monoclinic PbSeO3 (space group No. 11) was studied in rVV10 (remark: without LO-TO splitting), where its ω_max(Γ) equals 725 cm^-1.
When GaN (F-43m) is measured, the C11 is 285 GPa (4.7 K, picosecond acoustics). When GaN (F-43m) is measured, the Young's modulus is 293 GPa (film, Berkovich nanoindentation), the C12 is 149 GPa (film, 515 nm, 295 K, surface Brillouin scattering) and the C44 is 157.7 GPa (film, 515 nm, 295 K, surface Brillouin scattering). When GaN (P63mc) is measured, the shear modulus is 123 GPa (isotropic average of measured elastic constants). Within MACE-MPA-0 (machine-learned potential), zinc-blende GaN is found to have a Voigt–Reuss–Hill shear modulus of 97.85 GPa, a Young's modulus E in the Hill approximation of 242.0 GPa, a C11 of 222.1 GPa, a C12 of 118.5 GPa and a C44 of 149.6 GPa.
As measured, unstrained ZnS (4H, P63mc) has a band gap of 3.85 eV. Within DFT-LDA, 4H-ZnS (space group P63mc) (+1.5% shear strain between [11-20] and [1-100]) is found to have a theoretical energy gap of 2.00 eV.
tetragonal Bi2FeAlO6 (space group No. 123) (pressure: 3 GPa) was studied in DFT (PBEsol), where its relative volume change equals -1.477 %.
Within PET-OMat-S (machine-learned potential), Ruddlesden-Popper Sr2ZrO4 ((001) biaxial strain, ε = -3%) is found to have an E(ε) − E(0) of 23.80 meV per atom and an average of the two in-plane principal stresses (tension taken as positive) of -8.585 GPa.
tetragonal ordered Sn0.5Ge0.5P (space group No. 122) was studied in DFT (PBEsol), where its atomic volume equals 21.6 Å³ per atom.
Measurements on GeO2 (P42/mnm) find a band gap of 4.68 eV (rutile, 10 K, optical absorption). tetragonal GeO2 was studied in GW (G₀W₀@PBE), where its theoretical energy gap equals 4.05 eV.
Within DFT (PBE), Y2ScAlN4 (space group R-3m) (+1% biaxial strain in the (10-10) plane) is found to have an E(ε) − E(0) of 2.547 meV per atom and an average of the two in-plane principal stresses (tension taken as positive) of 3.264 GPa.
half-Heusler HoPtBi was studied in WC (remark: not the ground state), where its magnetic moment equals 1.26 Bohr magnetons per atom.
Within PW91, tetragonal ordered Sn0.0625Si0.4375Ge0.5 (space group No. 115) (remark: without LO-TO splitting) is found to have an ω_max(Γ) of 392 cm^-1.
Experimentally, unstrained BPO4 (I-4) has a volume of 10.38 Å³/atom (diffraction). Within PBEsol+D3(BJ), cristobalite-like BPO4 ((001) biaxial strain, ε = +1.6%) is found to have an atomic volume of 10.6 Å³ per atom.
Within revPBE, hexagonal Mg2MoN2Br (space group No. 187) (at the lattice parameters of Mg2MoN2Cl) is found to have a theoretical energy gap of 0.00 eV.
h-BN (space group No. 194) (+0.8% strain applied along the [1-100] axis) was studied in GFN1-xTB (tight binding) (remark: doubtful), where its reciprocal of the direction-averaged inverse hole effective mass equals 1.257 m_e.
Within DFT-LDA, orthorhombic SnGe2SiO8 (space group No. 44) (pressure: 12 GPa) is found to have a theoretical energy gap of 2.53 eV.
Within DFT-LDA, a two-dimensional structure of Sb2S3 is found to have a reciprocal of the direction-averaged inverse hole effective mass of 1.853 m_e.
rhombohedral Sc3Y2N5 (space group No. 166) was studied in PET-OMat-S (machine-learned potential), where its atomic volume equals 12.8 Å³ per atom.